{"compound": "Ge2Ga2S5", "space_group": "P-3m1", "method": "DFT-LDA", "cell volume per atom [Å^3/atom]": 18.2}
{"compound": "tetragonal ordered W₀.₅Mo₁.₅N", "space_group": "#115", "system": "P-4m2 order with 50% unlike pairs", "method": "DFT-LDA", "cell volume per atom [Å^3/atom]": 11.7}
{"compound": "hexagonal La₃Ag", "space_group": "#194", "system": "at 1 GPa", "method": "PET-MAD-S 1.6 (machine-learned potential)", "remark": "doubtful: it relaxed to a cell whose proportions differ from the given one's by over 8%", "cell volume per atom [Å^3/atom]": 28.9}
{"compound": "monoclinic Zn₆S₅Te", "space_group": "#8", "system": "+2% uniaxial strain along [100]", "method": "Stillinger-Weber (force field)", "cell volume per atom [Å^3/atom]": 21.6}
{"compound": "zinc-blende CdTe", "space_group": "F-43m", "system": "-0.5% uniaxial strain along [001]", "method": "Stillinger-Weber (force field)", "cell volume per atom [Å^3/atom]": 34.4, "measured": "unstrained CdTe (F-43m): volume 34.01 Å³/atom (diffraction)"}
{"compound": "CuSe", "space_group": "P4/nmm", "system": "+1.6% uniaxial strain along [110]", "method": "r2SCAN+rVV10", "cell volume per atom [Å^3/atom]": 19.0, "measured": "unstrained CuSe (P63/mmc): volume 19.31 Å³/atom (diffraction)"}
{"compound": "tetragonal Pb₂ZrSnO₆", "space_group": "#87", "method": "SevenNet-0 (machine-learned potential)", "cell volume per atom [Å^3/atom]": 14.3}
{"compound": "orthorhombic BaZrGe₂Si₂", "space_group": "#44", "method": "PET-OMAD-S (machine-learned potential)", "cell volume per atom [Å^3/atom]": 21.6}
{"compound": "rhombohedral InGa₄As₂Sb₃", "space_group": "#160", "method": "GGA-PBEsol", "cell volume per atom [Å^3/atom]": 27.3}
{"compound": "Hg3Sb", "space_group": "Pmmm", "system": "at 2 GPa", "method": "PET-OMat-S (machine-learned potential)", "cell volume per atom [Å^3/atom]": 25.6}
{"compound": "hexagonal Zr₄Al₃C₆", "space_group": "#194", "system": "-3% uniaxial strain along [0001]", "method": "GGA-PBEsol", "cell volume per atom [Å^3/atom]": 11.9}
{"compound": "tetragonal TiTaW₂Mo₄", "space_group": "#123", "method": "DFT-LDA", "cell volume per atom [Å^3/atom]": 15.3}
{"compound": "Cu2InAlO4", "space_group": "P-3m1", "method": "SevenNet-0 (machine-learned potential)", "cell volume per atom [Å^3/atom]": 12.2}
{"compound": "Sc2Ge2Te5", "space_group": "P-3m1", "system": "-1.6% biaxial strain in the (0001) plane", "method": "rev-vdW-DF2", "cell volume per atom [Å^3/atom]": 27.9}
{"compound": "tetragonal RuNiCuAl", "space_group": "#99", "system": "-1% uniaxial strain along [001]", "method": "SevenNet-0 (machine-learned potential)", "remark": "doubtful: it relaxed to a cell whose proportions differ from the given one's by over 8%", "cell volume per atom [Å^3/atom]": 12.5}
{"compound": "orthorhombic TaSiCSn", "space_group": "#25", "method": "GGA-PBEsol", "cell volume per atom [Å^3/atom]": 16.5}